Calculated properties

crystal	space group	case	measured	functional	result
2H-TaS2	P63/mmc, no. 194	-	-	vdW-DF-C09	min. optical phonon freq. at Γ (imag. as negative) 24.34 cm-1
CdIn2S4	Fd-3m	-	-	GGA-PBEsol	E_f -0.63 eV atom⁻¹
Sr3ZrSn2O9 (strontium zirconium tin oxide)	Cmmm, no. 65	ε_biax = -2% in the (010) plane	-	GGA-PBEsol	lattice parameter along the a axis 5.654 Å; length of lattice vector b 17.57 Å; lattice constant c 4.020 Å; density 6.119 g cm⁻³; average nearest-neighbour interatomic distance 2.179 Å; d_min(Sr–first shell) 2.827 Å
19H-SiC	-	ε_biax = -1.2% in the (0001) plane	unstrained SiC (P3m1): volume 10.34 Å³/atom (diffraction)	GGA-PBE	volume per atom 10.3 A^3/atom